First-principles data

Crystal	Space group	Case	Functional	Result	experiment
triclinic C18H14O2Se2	P-1	+1.5% biaxial strain in the (010) plane, other dimensions held	r2SCAN+D3(BJ)	calculated band gap 0.83 eV	-
L21 MnCo2Si	-	-	LDA	formation energy -0.41 eV/atom	formation enthalpy -169.6 kJ/mol (powder, 298 K, high-temperature direct synthesis calorimetry)